Calculated properties

Compound & Space group & Functional & Remark & Result & experimental value \\
\hline
ZrTiSi2O8 & P-4m2 & DFT-PBEsol & - & mean electronic relative permittivity 2.454 & - \\
Sc3InGa2N6 & Cm & DFT-r2SCAN & - & mean electronic relative permittivity 8.377; long-wavelength refractive index (mean over directions) 2.894 & - \\
HfGeO$_{4}$ & No. 7 & DFT-PBE & - & mean electronic relative permittivity 4.723; long-wavelength refractive index (mean over directions) 2.173 & - \\
SnSi$_{3}$C$_{4}$ & No. 215 & DFT-PBE & - & mean electronic relative permittivity 7.941; long-wavelength refractive index (mean over directions) 2.818; birefringence (extraordinary less ordinary index) 0.000 & - \\
spinel ZnRh$_{2}$O$_{4}$ & - & DFT-PBEsol & doubtful & mean electronic relative permittivity 9.007; long-wavelength refractive index (mean over directions) 3.001 & - \\
K$_{2}$Se$_{3}$ & No. 36 & r2SCAN+D3(BJ) & doubtful & mean electronic relative permittivity 5.752; long-wavelength refractive index (mean over directions) 2.398 & - \\
Al$_{3}$BAs$_{4}$ & No. 215 & DFT-PBE & doubtful & mean electronic relative permittivity 10.91; long-wavelength refractive index (mean over directions) 3.304 & - \\
Be2I3Br & Cm & PBE+D3(BJ) & - & mean electronic relative permittivity 3.683; long-wavelength refractive index (mean over directions) 1.919 & - \\
willemite-II Si$_{3}$N$_{4}$ & - & AM05 & - & mean electronic relative permittivity 4.736; long-wavelength refractive index (mean over directions) 2.176; birefringence (extraordinary less ordinary index) 0.000 & Si3N4 (amorphous): electronic permittivity 3.8, refractive index 2.05 (298 K) \\
GeSiN$_{2}$O & No. 4 & DFT-PBE & - & mean electronic relative permittivity 3.705; long-wavelength refractive index (mean over directions) 1.925 & - \\
MgZnO$_{2}$ & No. 123 & PBE+D3 & - & mean electronic relative permittivity 4.336; long-wavelength refractive index (mean over directions) 2.082 & - \\
KO$_{3}$Cl phase II & No. 160 & DFT-r2SCAN & - & mean electronic relative permittivity 2.370; long-wavelength refractive index (mean over directions) 1.539; birefringence (extraordinary less ordinary index) -0.118 & KO3Cl (P21/m): size of the birefringence 0.115 (at 589 nm); KO3Cl (monoclinic, P21/m): refractive index 1.409 (at 589 nm, lower of two listed indices) \\
LiH2OCl & Cmcm & DFT-PBEsol & - & mean electronic relative permittivity 2.762; long-wavelength refractive index (mean over directions) 1.662 & LiH2OCl (tetragonal, P42/nmc): refractive index 1.63 (at 589 nm) \\
Zn$_{2}$SSe & No. 26 & DFT-PBEsol & - & mean electronic relative permittivity 6.603; long-wavelength refractive index (mean over directions) 2.570 & - \\
Ge$_{4}$SnSiN$_{8}$ & No. 160 & DFT-PBE & - & mean electronic relative permittivity 6.620; long-wavelength refractive index (mean over directions) 2.573 & - \\
Cs$_{2}$PdF$_{6}$ & No. 225 & DFT-PBEsol & - & mean electronic relative permittivity 2.385; long-wavelength refractive index (mean over directions) 1.544; birefringence (extraordinary less ordinary index) 0.000 & - \\
Ca2F3Br & R3m & DFT-PBEsol & - & mean electronic relative permittivity 2.725 & - \\
Hf$_{2}$ZrTiO$_{8}$ & No. 3 & DFT-PBE & - & mean electronic relative permittivity 4.739; long-wavelength refractive index (mean over directions) 2.177 & - \\
LiTaO$_{3}$ & No. 127 & DFT (LDA) & - & mean electronic relative permittivity 5.505 & LiTaO3 (R3c): electronic permittivity 4.5 (single crystal, in the basal plane, 300 K, infrared reflectivity fit) \\
Mg$_{2}$TeSe & No. 115 & DFT-PBEsol & - & mean electronic relative permittivity 5.287; long-wavelength refractive index (mean over directions) 2.299 & - \\
Na$_{2}$BrCl & No. 123 & DFT-PBE & - & mean electronic relative permittivity 2.655; long-wavelength refractive index (mean over directions) 1.629; birefringence (extraordinary less ordinary index) -0.003 & - \\
zinc-blende BeSe & F-43m & DFT-PBEsol & - & mean electronic relative permittivity 6.123; long-wavelength refractive index (mean over directions) 2.474; birefringence (extraordinary less ordinary index) 0.000 & electronic permittivity 6.1 \\
Ba$_{6}$SiGeO$_{10}$ & No. 121 & DFT-PBEsol & - & mean electronic relative permittivity 3.969; long-wavelength refractive index (mean over directions) 1.992; birefringence (extraordinary less ordinary index) -0.009 & - \\
NaYSe$_{2}$ & No. 166 & DFT-r2SCAN & - & mean electronic relative permittivity 5.356; long-wavelength refractive index (mean over directions) 2.314; birefringence (extraordinary less ordinary index) -0.285 & - \\